According to GGA-PBE, ordered PbZr0.5Ti0.5O3 (space group P4mm) (-3% strain along [001], no Poisson relaxation) has a lowest Γ-point phonon frequency excluding acoustic modes (imaginary reported as negative) of 43.15 1/cm, an average electronic part of the relative permittivity of 6.392, a directionally averaged long-wavelength refractive index of 2.528 and an optical anisotropy Δn (n_e − n_o) of -0.085. Experimentally, PbZr0.5Ti0.5O3 (alloy, P4mm) has a refractive index of 2.54 (film, ellipsometry at 633 nm). Experimentally, PbZr0.5Ti0.5O3 (perovskite, P4mm) has an electronic permittivity of 5.64 (film, spectroscopic ellipsometry). According to GGA-PBE, ordered LiTa0.5Nb0.5O3 (space group Amm2) ((100) biaxial strain, ε = +4.5%) has a distance from Li to its farthest first-shell neighbor of 2.201 Å and a strain perpendicular to the (100) plane of -1.974 %. At the GGA-PBEsol level, ordered NaCl0.5Br0.5 (space group R-3m) shows a lowest Γ-point phonon frequency excluding acoustic modes (imaginary reported as negative) of 92.43 1/cm, an average electronic part of the relative permittivity of 2.764, a directionally averaged long-wavelength refractive index of 1.662 and an optical anisotropy Δn (n_e − n_o) of -0.006. According to EAM (force field), beta-AlNi has a v_L (polycrystal) of 4.971 km s⁻¹, a v_t (polycrystal) of 2.133 km s⁻¹ and a Debye temperature from elastic constants of 302.7 K. At the GGA-PBE level, InGa2P3 (space group Imm2) shows a computed direct gap E_g,dir of 0.943 eV. At the r²SCAN level, MgCd5S6 (space group P31m) shows a CBM effective mass of 0.19 m₀. At the HSE level, BiAsTe2 (space group P3m1) (remark: doubtful: the step to a band edge, which was taken from another method's bands, may not hold here) shows a computed E_gap of 0.00 eV. At the Stillinger-Weber (force field) level, ordered Cd0.5Hg0.5Se (space group Cm) shows a G_H of 24.53 GPa, a Young's modulus E in the Hill approximation of 63.68 GPa, a Poisson's ratio ν_H in the Hill approximation of 0.298, a v_L (polycrystal) of 3.490 km s⁻¹, a v_t (polycrystal) of 1.871 km s⁻¹ and a Debye temperature from elastic constants of 205.1 K. According to GGA-PBEsol, In2B2P3As (space group Pm) has a formation enthalpy of 0.22 eV/atom. According to PET-OMat-S (machine-learned potential), CoPdSi2 (space group P4mm) has an incompressibility of 171 GPa. According to HSE, double perovskite MgLa2TiO6 (+1% strain applied along the [100] axis) has a computed E_gap of 4.79 eV. At the GGA-PBEsol level, ordered CdS0.5Te0.5 (space group P3m1) (+0.5% strain applied along the [11-20] axis) shows a mean strain normal to the load axis of -0.199 %. At the GGA-PBEsol level, ordered Ge0.4Si0.6 (space group C2/m) ((001) biaxial strain, ε = +1.2%) (remark: doubtful: the gap is so narrow that the bands may be inverted) shows a CBM effective mass of 0.25 m₀. According to MEAM (force field), PtCu (space group Pm-3m) has an energy difference ΔE with respect to the P3m1 phase of 105.0 meV/atom. At the MACE-MPA-0+D3(BJ) (machine-learned potential) level, ordered ScIn0.5Al0.5O3 (space group R3) (remark: without LO-TO splitting) shows a highest phonon wavenumber at q = 0 (without LO–TO splitting) of 652 1/cm. According to vdW-DF-cx, Ta3VO10 (space group Pm) ((001) biaxial strain, ε = +1.2%) has a m_h* (harmonic average over directions) of 2.302 m₀. According to GGA-PBEsol, LiAlPCl (space group R3m) has a formation enthalpy of -0.27 eV/atom. At the GFN1-xTB (tight binding) level, ordered Sn0.75Ge0.25 (space group P3m1) shows an atomic volume of 31.2 Å³/atom. At the GGA-PBEsol level, Ti3PtSi4 (space group Pm) (-1.5% biaxial strain in the (001) plane) shows a density of states within about 0.2 eV of the Fermi energy of 0.609 states/eV per atom, an E_strained − E_unstrained of 4.084 meV/atom and a half-trace of the in-plane stress tensor (compression negative) of -2.952 GPa. At the PET-OMat-S (machine-learned potential) level, AlBP2 (space group Pmn21) shows an atomic volume of 15.9 Å³/atom. At the revPBE level, CrWN2 (space group P-6m2) ((0001) biaxial strain, ε = -1%) shows a net magnetic moment μ of 0.25 μB/atom. At the revPBE level, a freestanding sheet of ordered PbS0.5Se0.5 shows an EA of 2.96 eV. At the LDA level, CaCuV4O12 (space group P-1) (+1.5% biaxial strain in (001), no Poisson relaxation) shows a net magnetic moment μ of 0.00 μB/atom. According to GGA-PBE, Fe3Co2Ni (space group P4/mmm) ((100) biaxial strain, ε = +0.5%) has a cell length c of 8.403 Å, a crystallographic density D_x of 8.204 g/cm³, an avg. NN distance r_NN of 2.466 Å, a min. Ni–1NN distance of 2.472 Å, a distance from Ni to its farthest first-shell neighbor of 2.898 Å and a strain perpendicular to the (100) plane of -0.805 %.